(1 0 0) D022 TaAl3 surface [#139], film thickness 5.8 Å / DFT-PBEsol / work function: 4.45 eV; vs experiment: TaAl3 (phase not stated): work function 3 eV (1500 K, approximate)
(1 0 0) tetragonal Co2HfSi2 surface [#139], film thickness 7.4 Å / SCAN / work function: 4.68 eV
SnSe2, Br_Se in a sheet, 7.14% Br doping / DFT-PBE / work function: 5.35 eV
InSe [Pnnm], (010) surface, 11.1 Å film / DFT-PBEsol / work function: 4.24 eV; vs experiment: InSe (R3m): work function 4.5 eV ((001) face, XPS secondary-electron cutoff)